First-principles data

Within DFT (PBE), NbP3TaW (Amm2) is found to have a volume of 15.6 Å³ per atom.
Within DFT (PBE), niobium is found to have a volume of 18.1 Å³ per atom. In experiments on it, the volume is 17.98 Å³/atom (diffraction).
LiNaO6Ta2 (R3) was studied in AM05, where its volume equals 11.4 Å³ per atom.
Within SevenNet-l3i5 (machine-learned potential), As6BiNi8Sb (Fmm2) is found to have a volume of 15.6 Å³ per atom.
cubic diamond (carbon) was studied in DFT (PBEsol), where its volume equals 5.6 Å³ per atom. Experiment gives it a volume of 5.67 Å³/atom (diffraction).
Within DFT (PBEsol), AlLuO6ScY (R3) is found to have a volume of 11.8 Å³ per atom.
Ge4MoV (P21/m) was studied in DFT (PBEsol), where its volume equals 15.2 Å³ per atom.
SeTe5 (C2) was studied in rVV10, where its volume equals 34.0 Å³ per atom.
Within SCAN, GeHfO8PbSi (P-1) is found to have a volume of 10.8 Å³ per atom.
Within r2SCAN meta-GGA, tarbuttite (HO5PZn2) is found to have a volume of 10.8 Å³ per atom. In experiments on it, the volume is 10.82 Å³/atom (diffraction).
AsLa4N3 (Pm-3m) was studied in DFT (PBE), where its volume equals 21.8 Å³ per atom.
Al4As3GaSb2 (R3m) was studied in MACE-MPA-0 (machine-learned potential), where its volume equals 25.8 Å³ per atom.